DFT results

According to r²SCAN, orthorhombic Ba3PtZn2 [#62] has a ΔEf of -0.43 eV per atom. According to HSE06, bromellite (BeO) has a calculated smallest direct band-gap energy Eg,dir of 9.58 eV. In experiments on BeO (P63mc), the band gap is 10.6 eV. According to r²SCAN, orthorhombic Y2B4C [#55] has a bulk modulus B of 167 GPa. At the r²SCAN+rVV10 level, orthorhombic La3RhBi [#62] shows a ΔEf of -0.90 eV per atom. According to r²SCAN, triclinic Zn4CrSn3P16O48 [#1] (remark: the magnetic order is undecided) has a magnetic moment per atom of 0.06 μB per atom. At the r²SCAN+rVV10 level, monoclinic TlSbP2S6 [#4] shows a bulk modulus B of 22 GPa. According to r²SCAN, a neutral Fe vacancy defect (VFe) in tetragonal Fe11Co5 [#123] (Fe-rich) has a formation energy E_f of 1.84 eV. At the HSE06 level, tetragonal Cd3BeTe4 [#121] shows a calculated energy gap of 2.04 eV. According to PBEsol ΔSCF, scaled to measurement, Gd2ZrO5 [Pnma] has an estimated lowest 4f→5d absorption energy of Ce³⁺ of 3.19 eV. According to r²SCAN, monoclinic Y3BiS6 [#11] has a depth of the in-gap state of the self-trapped hole of 1.23 eV and a self-trapping energy EST of a hole of 0.336 eV. According to r²SCAN, tetragonal TiCo4Al3 [#139] has a crystallographic density Dx of 6.39 g/cm3, an E_hull (compound itself excluded from the hull) of 14 meV per atom, an E_coh of 4.85 eV per atom and a density of states at the Fermi level of 0.25 per eV per atom. At the PBE0 level, Mn16GeSi15O48 [P1] shows a ΔEf of -2.52 eV per atom.